DFT results

compound	symmetry	case	experimental value	method	remark	highest optical phonon frequency at Γ [cm-1]
Ca2ZrTiO6	P4/mmm, no. 123	-	-	rigid-ion Morse (force field)	without LO-TO splitting	1045
Ba2SnTiO6	Fm-3m	-	-	vdW-DF-C09	without LO-TO splitting	759
cadmium oxide (CdO)	F-43m, no. 216	-1% biaxial strain in the (110) plane	unstrained CdO (rocksalt, Fm-3m): highest zone-centre phonon = 262 cm⁻¹ (infrared measurements)	MACE-MPA-0 (machine-learned potential)	without LO-TO splitting	320
Si5C3	P-43m, no. 215	+1.5% biaxial strain in the (001) plane	-	PBE	without LO-TO splitting	642
Ta5HfC6	P-3m1, no. 164	-	-	PET-MAD-S 1.6 (machine-learned potential)	without LO-TO splitting	650
CsKPtCl3Br3	R3m, no. 160	-	-	PET-MAD-S 1.6 (machine-learned potential)	without LO-TO splitting	311
Cd2InSbO2	I4/mmm, no. 139	-	-	MACE-MPA-0 (machine-learned potential)	without LO-TO splitting	370
MgSnZn2O4	C2/m, no. 12	-	-	SevenNet-l3i5 (machine-learned potential)	without LO-TO splitting	453
lonsdaleite germanium	-	-1% biaxial strain in the (0001) plane	unstrained Ge (4-layer polytype, P63/mmc): highest zone-centre phonon = 299 cm⁻¹ (powder, Raman)	PET-OMat-S (machine-learned potential)	without LO-TO splitting	284
rocksalt calcium oxide	-	-	highest zone-centre phonon = 311 cm⁻¹	TPSS	without LO-TO splitting	277
KLiNb2O6	R32, no. 155	-	-	MACE-MPA-0 (machine-learned potential)	without LO-TO splitting	865
In2Sb2SeTe5	R3m, no. 160	-	-	SevenNet-0+D3(BJ) (machine-learned potential)	without LO-TO splitting	174
TaRuN	P4/nmm	-	-	PET-OMat-S (machine-learned potential)	without LO-TO splitting	578
Ti2SnO6	C222, no. 21	-	-	PBE	without LO-TO splitting	937
nickel oxide (NiO)	P4_2/mmc, no. 131	+2% uniaxial strain along [100], other dimensions held	unstrained NiO (R-3m): highest zone-centre phonon = 398.6 cm⁻¹ (295 K, infrared reflectivity)	PBE	without LO-TO splitting	632
Zn3In2GeO8	Cm	-	-	SevenNet-0 (machine-learned potential)	without LO-TO splitting	711
Pb3Zr2Se7	I4/mmm, no. 139	-	-	PBE	without LO-TO splitting	235
Ga3AlN2P2	Cmm2	+3.6% biaxial strain in the (001) plane	-	PBEsol	without LO-TO splitting	508
ZnGeN2	R3m	-1.6% biaxial strain in the (0001) plane	unstrained ZnGeN2 (Pna21): highest zone-centre phonon = 785.9 cm⁻¹ (single crystal, polarized micro-Raman)	PBEsol	without LO-TO splitting	783
AgHF2	R-3m	-	-	PBEsol	doubtful; without LO-TO splitting	1578
Sn4CdSTe4	R3m, no. 160	-	-	SevenNet-0 (machine-learned potential)	without LO-TO splitting	176
NbW2C3	P6_3/mmc, no. 194	-	-	PET-OMat-S (machine-learned potential)	without LO-TO splitting	715
Ge2Si	I-4m2	-1% biaxial strain in the (001) plane	-	MACE-MPA-0 (machine-learned potential)	without LO-TO splitting	343
MgCd	Fd-3m	-	-	PET-OMat-S (machine-learned potential)	without LO-TO splitting	208